Simulation summary

Crystal; Symmetry; Case; Theory; Remark; Atomic volume [Å^3/atom]; observed
wurtzite indium monoarsenide; #186; +3% uniaxial strain parallel to [0001]; hybrid DFT (HSE06); doubtful: the result may have an error that comes from the set-up or the analysis; 28.8; unstrained InAs (F-43m): volume = 27.79 Å³/atom (diffraction)
Mn5Cr; #65; -; DFT (r2SCAN); -; 10.6; -
Ba2IrCuO6; Fm-3m; -; DFT (LDA); -; 12.5; -
C2H8IN; C2/m; -; PET-MAD-S 1.6+D3(BJ) (machine-learned potential); -; 11.2; -
CdTlN3O6; R3; -; SevenNet-l3i5 (machine-learned potential); -; 15.0; volume = 14.07 Å³/atom (diffraction)
C5H5N3O; P-1; at 2 GPa; rVV10; -; 8.5; C5H5N3O (P-1) at ambient pressure: volume = 9.62 Å³/atom (122 K, diffraction)
Mg4Pd6SnPb; #12; -; DFT-PBEsol; -; 16.5; -
Ag2CdGeSSe3; #39; -; PET-OMAD-S (machine-learned potential); -; 24.8; -
Na4UO5; I4/m; +1.5% uniaxial strain along [001]; DFT-PBEsol; -; 13.1; -
CsNaO8BrCl; #160; -; hybrid DFT (HSE06); -; 16.9; -
CsLuCdSe3; Cmcm; -; DFT (r2SCAN); -; 31.4; -
CsScS2; P63/mmc; -; SevenNet-l3i5 (machine-learned potential); -; 26.1; -